Computed values

PET-OMat-S (machine-learned potential) run on ordered K0.5Na1.5O [P-4m2] finished: elastic modulus C11 = 59.86 GPa, elastic modulus C12 = 38.91 GPa, elastic modulus C13 = 13.19 GPa, elastic modulus C33 = 84.53 GPa, elastic modulus C44 = -8.66 GPa
HSE06 run on CdAl2O4 [P-42m], on the lattice of CdGa2O4 finished: calculated electronic band gap = 3.73 eV
PBEsol run on cadmoselite (cadmium selenide), under uniaxial strain of -0.75% in the [11-20] direction finished: mean atomic volume = 28.1 Å^3/atom; vs experiment: unstrained CdSe (P63mc): volume 28.05 Å³/atom (diffraction)
rSCAN run on GaCdAsS [R3m], +2% (0001) biaxial strain, out-of-plane dimension fixed finished: calculated min. direct gap = 0.765 eV
r2SCAN run on Al2AuAgLa8 [I4/mmm], strained +1.5% in shear between [100] and [001] finished: min. optical phonon freq. at Γ (imag. as negative) = 37.90 cm⁻¹
PBEsol run on fergusonite lutetium tantalate [C2/c] finished: Debye temperature ΘD from the average sound velocity = 413.9 K
MACE-MPA-0 (machine-learned potential) run on SnPb7Si4 [P1] finished: formation energy = 0.24 eV per atom
r2SCAN run on ZnSb2 [I4122] finished: ρ = 6.133 g/cc, average nearest-neighbor distance = 2.767 Å, lattice parameter a = 8.389 Å, lattice constant c = 4.754 Å, average distance from the Zn site to its 4 nearest neighbors = 2.767 Å
r2SCAN run on Al5Ag4Ni [P4/mmm] finished: formation energy = -0.12 eV per atom
AM05 run on Ge5Si2C [Cmm2], at 8 GPa finished: density of electronic states g(E) within roughly 0.2 eV on either side of the Fermi level = 0.065 states/eV per atom
PBEsol run on FeMn3Lu2 [R-3m] (remark: without LO-TO splitting) finished: highest phonon wavenumber at q = 0 (without LO–TO splitting) = 289 cm⁻¹
PET-MAD-S 1.6 (machine-learned potential) run on PtTiGe [P-62m] finished: mean atomic volume = 15.8 Å^3/atom